Calculated properties

HSE06 run on tetragonal strontium stannate in I4/mcm, #140 finished: formation energy = -2.3 eV/atom
r2SCAN run on potassium calcium iodide in Cmcm, #63, (011) face finished: surface energy = 0.2 J/m2
r²SCAN+rVV10 run on Ag2ZnSiTe4 in I-42m, (101) surface finished: surface energy = 0.4 J/m2
r2SCAN run on TiTa2C2 in C2/c, interstitial He finished: binding energy of one added He atom = -3.14 eV, volume that one added He atom takes up = 5.2 Å³, change of the cell's net moment with one He atom added = 0.00 μB
r2SCAN run on Ni3Pt4Al in I4/mmm, no spin finished: volume = 13 Å³/atom
r2SCAN run on SrCdAl3 in I4mm, #107, (110) face finished: work function = 3.6 eV
r2SCAN run on Fe4AlSi3 in R3, #146, (10-11) face finished: surface energy = 2.0 J/m2
r²SCAN, against HSE06's band edges run on AgHg2AlS4 in I-42m, #121, substitutional Na on the Al site (Na_Al) finished: defect's donor level, below the conduction-band bottom = 1.02 eV, defect's acceptor level, above the valence-band top = 1.14 eV, defect's deepest level, from the nearer band edge = 0.54 eV
the study of doping limits (r²SCAN, against HSE06's band edges) run on TiSn4O10 in P-1, #2 finished: n-type doping limit below the conduction-band bottom = -0.74 eV
r2SCAN run on Y7Pt3 in P63mc, #186, neutral Pt vacancy (V_Pt) finished: change of the net moment by a vacancy = -0.84 μB
r²SCAN+rVV10 run on Ag2HgSnTeSe3 in P1, #1 finished: shear modulus = 11 GPa, Young's modulus = 30 GPa
r²SCAN+U run on Ruddlesden-Popper Sr3Fe2O6 in I4/mmm, (101) surface finished: surface energy = 0.9 J/m2
derived from a search for surface states (r²SCAN+rVV10) run on AgCdInS3 in I-42d, #122 (remark: may differ on a face or cut of like energy) finished: share of the crystal's semilocal gap that the face keeps = 100 %
r2SCAN run on Ni2TiSi in Fm-3m, #225, (331) face, non-spin-polarized finished: surface energy = 2.0 J/m2
HSE06 run on MgZn3S4 in P-43m, #215 finished: theoretical least direct gap = 3.62 eV [experiment: Zn0.75Mg0.25S (alloy, P63mc): band gap = 3.95 eV (film, 300 K, optical transmission)]
the study of adsorption in HSE06 (starting from r²SCAN's structures) run on LaAsO3 in P21/m, #11, (11-1) face finished: adsorption energy of OH by HSE06 = 1.80 eV
r2SCAN run on Ta2CBi in P63/mmc, #194 finished: formation energy = -0.1 eV/atom
r²SCAN+U run on In3MoO7 in P21 finished: volume = 12 Å³/atom
HSE06 run on aluminum monotelluride in P63/mmc, #194 finished: theoretical least direct gap = 2.41 eV
r2SCAN run on Ti3MoRe2 in Cmmm, #65 finished: bulk modulus = 217 GPa
r2SCAN run on Ti5Ni2Zn4 in Pbam, #55 (remark: the magnetic order is undecided) finished: magnetic moment = 0.2 μB/atom
RPBE run on SrCaSi in Pnma, (001) surface finished: adsorption energy of H by RPBE = -0.09 eV
r²SCAN+rVV10 run on AsSe2 in C2, #5 finished: volume = 27 Å³/atom
r²SCAN+rVV10 run on Sr2Cu2ZrSe5 in C2/m, #12 finished: density = 5.69 g/cm³, energy above competing phases = -2 meV/atom, cohesive energy = 4.65 eV/atom